DFT results

Calculations on Al1 Mg1 Pt1 Rh1 (F-43m) with PBEsol yield a volume per atom of 14 Å3/atom. Calculations on MgZn3S4 (P-43m) with WC yield a volume per atom of 20 Å3/atom. Calculations on rutile WO2 (P42/mnm) with WC yield a volume per atom of 11 Å3/atom. When WO2 (P21/c) is measured, the volume is 11.09 Å³/atom (diffraction). With PET-OMAD-S (machine-learned potential), we obtain for Al2 Ga1 In1 P4 (Amm2) (-0.5% biaxial strain in the (001) plane) a volume per atom of 21 Å3/atom.